Calculated properties

With MACE-MPA-0 (machine-learned potential), we obtain for Sc₃Hf₂AlRh₆ [Immm, #71] (biaxial ε_∥ = -3.6%, (010) plane) (remark: without LO-TO splitting) an ω_max(Γ) of 292 cm-1. With rVV10, we obtain for ordered PtS₀.₅Se₁.₂₅Te₀.₂₅ [P3m1, #156] (biaxial ε_∥ = +1%, (0001) plane) (remark: without LO-TO splitting) an ω_max(Γ) of 278 cm-1. Calculations on ordered Mg₀.₇₅Zn₀.₂₅Se [P-43m, #215] (under 10 GPa) with DFT (r2SCAN) (remark: without LO-TO splitting) yield an ω_max(Γ) of 365 cm-1. Calculations on lanthanum zinc titanate [R-3, #148] with DFT-PBEsol (remark: without LO-TO splitting) yield an ω_max(Γ) of 711 cm-1. Calculations on Ta₂CSe₂ [R-3m, #166] with HSE06+D3(BJ) (remark: without LO-TO splitting) yield an ω_max(Γ) of 625 cm-1. With PET-OMAD-S (machine-learned potential), we obtain for Ta₃Zr₃CN₂ [P3m1, #156] (remark: without LO-TO splitting) an ω_max(Γ) of 607 cm-1. With DFT (r2SCAN), we obtain for PtSiS [Pca21] (remark: without LO-TO splitting) an ω_max(Γ) of 452 cm-1. With DFT (r2SCAN), we obtain for Ni₅SiAs [P4/mmm, #123] (+0.5% axial strain in the [001] direction) (remark: without LO-TO splitting) an ω_max(Γ) of 328 cm-1. Calculations on Ba₂CuO₃ [Immm, #71] (-1% axial strain in the [001] direction) with DFT (r2SCAN) (remark: without LO-TO splitting) yield an ω_max(Γ) of 482 cm-1. With DFT (r2SCAN), we obtain for lead diselenide [I4/mcm, #140] (biaxial ε_∥ = +0.75%, (001) plane) (remark: without LO-TO splitting) an ω_max(Γ) of 266 cm-1. Calculations on Ba₄Pt [Pm-3m, #221] with SG4 (remark: without LO-TO splitting) yield an ω_max(Γ) of 97 cm-1. With DFT (r2SCAN), we obtain for Al5P4Sb [R3m] (remark: without LO-TO splitting) an ω_max(Γ) of 468 cm-1. With DFT (r2SCAN), we obtain for Sr₂Sc₂O₅ [C2/m, #12] (remark: without LO-TO splitting) an ω_max(Γ) of 575 cm-1. Calculations on ordered LiTlS₀.₅Te₁.₅ [C2, #5] with hybrid DFT (HSE06) (remark: without LO-TO splitting) yield an ω_max(Γ) of 364 cm-1. With DFT (r2SCAN), we obtain for CsRbCaClI₃ [Imm2, #44] (remark: without LO-TO splitting) an ω_max(Γ) of 272 cm-1. Calculations on K2Li4BiSb [Pmm2] with HISS (remark: without LO-TO splitting) yield an ω_max(Γ) of 397 cm-1. With DFT-PBEsol, we obtain for Nb₂VMo [Fm-3m, #225] (remark: without LO-TO splitting) an ω_max(Γ) of 258 cm-1. Calculations on scandium tantalate [I-4m2, #119] with SevenNet-l3i5 (machine-learned potential) (remark: without LO-TO splitting) yield an ω_max(Γ) of 658 cm-1. Calculations on GaAl₆As₅P₂ [R3m, #160] with PET-MAD-S 1.6 (machine-learned potential) (remark: without LO-TO splitting) yield an ω_max(Γ) of 440 cm-1. Calculations on AgNiP [P-6m2, #187] with DFT-PBEsol (remark: without LO-TO splitting) yield an ω_max(Γ) of 384 cm-1. Calculations on TaSi₂C₃ [P3m1, #156] (-1% axial strain in the [0001] direction) with DFT (r2SCAN) (remark: without LO-TO splitting) yield an ω_max(Γ) of 817 cm-1. With DFT (r2SCAN), we obtain for B₇N₅P₂ [I-4m2, #119] (under 20 GPa) (remark: without LO-TO splitting) an ω_max(Γ) of 1195 cm-1. With DFT-PBEsol, we obtain for Ag2SnSb2 [R-3m] (remark: without LO-TO splitting) an ω_max(Γ) of 140 cm-1. With PET-OMat-S (machine-learned potential), we obtain for ScCoIr₂B₂ [Cccm, #66] (biaxial ε_∥ = -2%, (010) plane) (remark: without LO-TO splitting) an ω_max(Γ) of 842 cm-1. Calculations on CaPdAgSi₂ [I-4m2, #119] with DFT-PBEsol (remark: without LO-TO splitting) yield an ω_max(Γ) of 421 cm-1. With DFT (r2SCAN), we obtain for ScAg2Si2 [I4/mmm] (on the lattice of EuAg2Si2) (remark: without LO-TO splitting) an ω_max(Γ) of 479 cm-1. Calculations on GaAl3N4 [Amm2] (-1% biaxial strain in the (001) plane) with DFT-PBEsol (remark: without LO-TO splitting) yield an ω_max(Γ) of 725 cm-1. Calculations on InMg5 [P4/mmm] with hybrid DFT (HSE06) (remark: without LO-TO splitting) yield an ω_max(Γ) of 235 cm-1. Calculations on TiCuGaAl [Pmmm, #47] with DFT (r2SCAN) (remark: without LO-TO splitting) yield an ω_max(Γ) of 370 cm-1. Measurements on BaSO4 (Pnma) find a highest zone-centre phonon of 1167 cm⁻¹ (Raman). With DFT (r2SCAN), we obtain for barium sulfate [I4₁/amd, #141] (remark: without LO-TO splitting) an ω_max(Γ) of 1086 cm-1. In experiments on Si0.5Ge0.5 (diamond-type random alloy, Fd-3m), the highest zone-centre phonon is 490 cm⁻¹ (film, 300 K, Raman scattering). With DFT-PBEsol, we obtain for zinc-blende Si₀.₅Ge₀.₅ (+2.25% axial strain in the [110] direction) (remark: without LO-TO splitting) an ω_max(Γ) of 406 cm-1. With DFT-PBEsol, we obtain for La₂AuAg₃ [Pmm2, #25] (under 2 GPa) (remark: without LO-TO splitting) an ω_max(Γ) of 169 cm-1.